First-principles data

We ran DFT-LDA on delta-gallium monoselenide and found that its atomic volume is 23.8 Å³/atom. Experiment gives it a volume of 24.41 Å³/atom (diffraction).
We ran PET-OMAD-S (machine-learned potential) on the (100) surface plane of Pb4SnS5 (I4/mmm, no. 139) (4.2-Å-thick slab) and found that its surface formation energy is 0.25 J/m^2.
We ran AM05 on the (100) surface plane of SnSiGe2 (C2/m, no. 12) (20.5-Å-thick slab passivated with hydrogen) (remark: doubtful: the gap is so narrow that the bands may be crossed or inverted) and found that its calculated direct band gap is 0.034 eV.
We ran vdW-DF-cx on GaAlIn2O6 (R3, no. 146) and found that its E_form is -2.12 eV atom⁻¹.
When a neutral vacancy on the Li sublattice (VLi) in LiNaAg2O2 (C2/c, no. 15) (vs. pure elements, 24 atoms/cell) is calculated with MACE-MPA-0 (machine-learned potential), the formation energy is 3.03 eV.
When CdSnAs2 (cadmium tin diarsenide) (R-3m, no. 166) is calculated with DFT-LDA, the calculated band-gap energy is 0.00 eV. As measured, CdSnAs2 (chalcopyrite, I-42d) has a band gap of 0.26 eV.
When Sn substituting for As (site 1 of 5) in Ga2Al4PAs5 (Cm) (1 in 15) is calculated with DFT (PBEsol), the energy of substitution is 2.15 eV.
We ran WC on the (11-20) surface plane of Si2CGe (P3m1, no. 156) (6.8-Å-thick slab) and found that its valence band maximum below the vacuum level is 4.39 eV.
When Ni4InSb (P-6m2, no. 187) is calculated with PET-OMat-S (machine-learned potential), the lowest ω_opt(Γ) (< 0 if imaginary) is 43.52 cm^-1.
When the (001) surface plane of AgPdMn2As2 (P-4m2, no. 115) (6.5-Å-thick slab) is calculated with DFT (PBEsol) (remark: not the ground state), the work function Φ is 4.21 eV.
When the (11-20) surface plane of AgCrTe2 (R3m, no. 160) (4.1-Å-thick slab) is calculated with DFT (PBE), the surface formation energy is 0.27 J/m^2.
We ran LAK on a sheet of HfSeS (P3m1) (3 layers) (remark: doubtful) and found that its EA is 4.89 eV.
We ran r2SCAN+rVV10 on Sr3Ta2NbO9 (P-3m1) and found that its atomic volume is 13.0 Å³/atom.
When ZnCd7S2Se2Te4 (Pm) is calculated with Stillinger-Weber (force field), the G_Hill is 25.91 GPa, the Hill-averaged Young's modulus is 66.42 GPa, the largest normal-mode wavenumber at the simulation cell's Brillouin-zone center is 347.4 cm^-1, the energy relative to the composition-weighted average of Cd4SSeTe2 and Zn4SSeTe2 in their R3m forms is -3.770 meV atom⁻¹, the isotropic Poisson ratio (VRH) is 0.282 and the polycrystalline longitudinal sound velocity is 3.894 km s⁻¹.
We ran DFT (PBEsol) on the (001) surface plane of YNbO4 (yttrium orthoniobate) (P2/c, no. 13) (7.9-Å-thick slab) and found that its avg. NN distance rNN is 1.933 Å, its z_max − z_min of the slab's atomic positions is 7.203 Å and its minimum atomic pair distance r_min is 1.832 Å.
When a N atom occupying an O lattice site (NO) (site 2 of 3) in Al2O3 (aluminum(III) oxide) (R3m, no. 160) (biaxial ε∥ = -2% on (0001), 16.7% N) is calculated with DFT (PBE) (remark: doubtful), the c-axis lattice parameter is 18.18 Å and the volumetric strain based on volume per atom is 2.976 %.
When the (11-20) surface plane of Al2NP (P3m1, no. 156) (8.6-Å-thick slab) is calculated with r2SCAN meta-GGA, the valence band maximum below the vacuum level is 5.23 eV.
When the (110) surface of zinc-blende ZnSe (F-43m) (15.9 Å film) is calculated with HSE06@PBE, the EA is 3.69 eV. In experiments on it, the electron affinity is 4.12 eV ((110) face, photoemission ionisation energy minus band gap).
When TiSn2NbS8 (P3m1, no. 156) is calculated with PBE+D3(BJ), the DOS within ~0.4 eV of EF is 0.236 states/eV per atom.
We ran DFT-LDA on In4Ga2As2PSb3 (C2) and found that its energy relative to the composition-weighted average of In4Ga2P3Sb3 and In4Ga2As3Sb3 in their C2 forms is -1.216 meV atom⁻¹.
When a neutral Se-on-Ge antisite (next to 1 Se and 2 Te) in SnGeSeTe (Pm) (32-atom cell) is calculated with HSE06@PBE, the calculated largest gap near EF is 0.508 eV and the calculated HOMO-LUMO energy gap ΔEHL is 0.508 eV.
When the (11-20) surface plane of PtSeTe (P3m1, no. 156) (3.9-Å-thick slab) is calculated with DFT (PBE), the valence band maximum below the vacuum level is 4.67 eV.
We ran DFT-LDA on NaFeAs (sodium iron arsenide) (P4/nmm, no. 129) and found that its atomic volume is 16.4 Å³/atom.
When an atomically thin sheet of In2GaSe4 is calculated with revPBE (remark: doubtful), the work function Φ is 3.92 eV.
When the (100) surface plane of WMoSi4 (C2/m, no. 12) (8.1-Å-thick slab) is calculated with DFT (PBE), the DOS within ~0.2 eV of EF is 0.543 states/eV per atom.
We ran DFT (PBEsol) on MgLiSn (F-43m, no. 216) and found that its calculated band-gap energy is 0.00 eV.
We ran DFT (PBEsol) on the (111) surface plane of LaIn3 (Pm-3m, no. 221) (8.2-Å-thick slab) and found that its avg. NN distance rNN is 3.194 Å, its z_max − z_min of the slab's atomic positions is 5.391 Å and its minimum atomic pair distance r_min is 3.112 Å.
We ran WC on the (110) surface plane of IrCuAl2 (P4/mmm, no. 123) (8.4-Å-thick slab) and found that its DOS within ~0.2 eV of EF is 0.424 states/eV per atom.
When Sc2NiAl3 (P-3m1, no. 164) is calculated with DFT (PBEsol), the density is 3.906 g/cm³, the avg. NN distance rNN is 2.709 Å, the unit-cell edge length a is 4.421 Å, the c-axis lattice parameter is 5.766 Å, the Sc–neighbour distance averaged over the 8 closest atoms is 2.784 Å and the Ni–neighbour distance averaged over the 8 closest atoms is 2.735 Å.
We ran PBE+D3(BJ) on WMoSe3Te (P3m1, no. 156) and found that its unit-cell edge length a is 3.326 Å and its c-axis lattice parameter is 12.99 Å.
We ran PET-OMAD-S+D3(BJ) (machine-learned potential) on the (010) surface plane of Ga5As4Sb (Cm, no. 8) (6.1-Å-thick slab) and found that its surface formation energy is 0.89 J/m^2.
We ran optB88-vdW on Al6AsP5 (Cm, no. 8) (remark: doubtful: it includes the strain energy of another functional's geometry) and found that its energy relative to the composition-weighted average of AlP and AlAs in their F-43m forms is 2.566 meV atom⁻¹.